First-principles data

| compound | space group | case | functional | remark | result | experiment |
|---|---|---|---|---|---|---|
| HfIrSi<sub>2</sub> (100) surface | Pmn2<sub>1</sub> | slab thickness = 4.0 Å | DFT (PBE) | - | density of states within about 0.2 eV of the Fermi energy 0.623 states/eV per atom | - |
| hexagonal tungsten carbide (11-20) surface | - | slab thickness = 8.8 Å | DFT (PBE) | - | surface energy γ 3.77 J m⁻² | WC (P-6m2): mean surface energy 2.8 J/m² |
| titanium orthosilicate | P-6m2 | neutral V<sub>Si</sub> center, periodic cell with 36 atoms | DFT (PBEsol) | - | total spin magnetic moment of the cell 4 μ_B; maximum atom-resolved spin moment 0.809 μ_B | - |
| manganese (111) surface | Fm-3m | slab thickness = 14.2 Å | DFT (PBE) | doubtful | electron work function 5.07 eV | Mn (I-43m): work function 4.14 eV (contact potential) |
| ordered Mg<sub>0.5</sub>Zn<sub>0.5</sub>Se | P6<sub>3</sub>mc | - | DFT (PBEsol) | - | computed widest DOS gap near the Fermi level E<sub>F</sub> 1.563 eV; computed HOMO-LUMO energy gap ΔE<sub>HL</sub> 1.563 eV | - |
| α-cristobalite silica (001) surface | - | slab thickness = 8.5 Å | DFT (PBE) | - | computed E<sub>g</sub> 3.86 eV | bulk SiO2 (amorphous, fused silica): band gap 9.0 eV (298 K) |
| BN | - | C substituting for N in a sheet, 6.25% C | DFT (PBEsol) | - | total spin magnetic moment of the cell 1 μ_B; maximum atom-resolved spin moment 0.450 μ_B | - |
| CuBiSCl<sub>2</sub> | Cmcm | Se<sub>S</sub> center, 1 of 6 replaced | PBE+D3 | - | computed widest DOS gap near the Fermi level E<sub>F</sub> 0.653 eV; computed HOMO-LUMO energy gap ΔE<sub>HL</sub> 0.653 eV | undoped CuBiSCl2 (Cmcm): band gap 1.44 eV (polycrystal, optical transmission) |
| chromium silicon telluride | R-3 | sheet, thickness of 2 layers | hybrid DFT (HSE06) | - | computed E<sub>g</sub> 0.93 eV | bulk CrSiTe3 (layered rhombohedral R-3): band gap 0.4 eV (single crystal, 300 K, UV-visible absorption) |
| Al3N2As | Imm2 | (100) surface, 6.6 Å film | DFT (PBEsol) | - | VBM depth below vacuum 5.36 eV | - |
| zinc indium sulfide | - | neutral V<sub>S</sub> center (next to 3 In and 1 Zn) in a sheet, periodic cell with 28 atoms | PBE+D3 | doubtful | VBM depth below vacuum 6.12 eV | - |
| ordered Sc<sub>0.5</sub>Al<sub>0.5</sub>N (010) surface | Pna2<sub>1</sub> | slab thickness = 13.7 Å | DFT (r2SCAN) | - | VBM depth below vacuum 4.76 eV | - |
| TiGaSb | Fdd2 | (100) surface, 7.9 Å film | DFT (LDA) | - | density of states within about 0.2 eV of the Fermi energy 0.848 states/eV per atom | - |
| BiSbSe<sub>2</sub>Te | R3m | - | r²SCAN+D3(BJ) | - | cell volume per atom 29.8 A^3/atom | - |
| C40 vanadium disilicide | - | - | DFT (r2SCAN) | - | density of states within about 0.4 eV of the Fermi energy 0.439 states/eV per atom | - |
| α-GeSe | Pnma | neutral Se vacancy, 32-atom cell | rev-vdW-DF2 | - | average outward breathing displacement of the defect's nearest neighbours -0.440 Å; largest displacement magnitude among host-lattice atoms 0.486 Å | - |
| wurtzite indium antimonide (10-10) surface | - | slab thickness = 7.9 Å | DFT (LDA) | - | average nearest-neighbor distance ⟨d<sub>NN</sub>⟩ 2.764 Å; vertical distance between the film's topmost and bottommost nuclei 5.882 Å; shortest interatomic contact 2.731 Å | - |
| InAlPBi (11-20) surface | R3m | slab thickness = 6.5 Å | DFT (PBEsol) | - | VBM depth below vacuum 4.76 eV | - |
| ordered Hf<sub>0.75</sub>Zr<sub>0.25</sub>O<sub>2</sub> | I-42m | neutral V<sub>O</sub> center (next to 2 Hf), pure-element reservoirs, 24-atom supercell | DFT (PBE) | doubtful | formation energy 6.06 eV | - |
| ScInO<sub>3</sub> | R3c | - | hybrid DFT (HSE06) | - | computed E<sub>g</sub> 4.43 eV | - |
| AlB<sub>2</sub>N<sub>3</sub> | I-4m2 | Si<sub>Al</sub> center, 1 of 5 replaced | SCAN | doubtful: it includes the strain energy of another functional's geometry | ΔE<sub>sub</sub> 2.85 eV | - |
| PtTe2 | P-3m1 | neutral Te-on-Pt antisite, 27-atom cell, Te-rich | DFT (PBE) | doubtful: it includes the strain energy of another functional's geometry | formation energy 1.37 eV | - |
| TaSnS<sub>3</sub>Se | Pm | - | LDA+SOC | - | density of states within about 0.2 eV of the Fermi energy 0.399 states/eV per atom | - |
| Co<sub>2</sub>NiSi<sub>6</sub> | P-3m1 | In<sub>Si</sub> center (next to 1 Co and 3 Ni), 16.7% In doping | RPBE | - | density of states within about 0.4 eV of the Fermi energy 0.345 states/eV per atom | - |